First-principles data

[PBE] Lu2CuSi3 [#69]: cell volume per atom = 17.7 Å^3/atom
[r²SCAN] Re5Os2B4 [#166]: cell volume per atom = 11.6 Å^3/atom
[r2SCAN+rVV10] MgTiS2Cl2 [#164]: cell volume per atom = 20.7 Å^3/atom
[r2SCAN+U] KCuFeF6 [#129]: cell volume per atom = 14.0 Å^3/atom
[r2SCAN+U] MnPd3O6 [#65]: cell volume per atom = 11.2 Å^3/atom
[r2SCAN+U+rVV10] RbMnO2 [#14]: cell volume per atom = 13.6 Å^3/atom
[r2SCANh] BaLu2ZnO5 [#99]: cell volume per atom = 14.2 Å^3/atom
[PBE] marcasite-type OsP2 [Pnnm]: cell volume per atom = 14.9 Å^3/atom; vs expt.: volume 14.64 Å³/atom (diffraction)
[PBE] La2PoI2 [#164]: cell volume per atom = 43.7 Å^3/atom
[r2SCAN+rVV10] Sb4Te3 [R-3m]: cell volume per atom = 32.2 Å^3/atom; vs expt.: volume 31.50 Å³/atom (293 K, diffraction)
[r2SCAN+rVV10] Cs2NaAlAs2 [Ibam]: cell volume per atom = 30.4 Å^3/atom
[r2SCAN+U] Ni2Mo3O8 [#186]: cell volume per atom = 10.9 Å^3/atom
[r²SCAN] CdFeF5 [#71]: cell volume per atom = 14.5 Å^3/atom
[r²SCAN] CoMnF8 [#2]: cell volume per atom = 11.9 Å^3/atom
[r²SCAN] WBeB [#62]: cell volume per atom = 9.5 Å^3/atom
[r2SCAN+rVV10] AgAuS [Fddd]: cell volume per atom = 20.5 Å^3/atom
[r²SCAN] LiTlMoO4 [#8]: cell volume per atom = 17.9 Å^3/atom
[r²SCAN] La2Cd7In2Bi9 [#8]: cell volume per atom = 33.7 Å^3/atom
[r²SCAN] CdGeP2 [P-4m2]: cell volume per atom = 22.5 Å^3/atom; vs expt.: CdGeP2 (I-42d): volume 22.15 Å³/atom (diffraction)
[r²SCAN] Na2Ni3(PO4)2(OH)2 [#12]: cell volume per atom = 10.1 Å^3/atom
[r²SCAN] Li3MnFe4O8 [#1]: cell volume per atom = 11.2 Å^3/atom
[r2SCAN+rVV10] CuCoBr4 [#112]: cell volume per atom = 27.6 Å^3/atom
[r2SCAN+U] La3CuO6 [#12], spin-restricted: cell volume per atom = 16.1 Å^3/atom
[PBE] ZrB [Pbam]: cell volume per atom = 13.7 Å^3/atom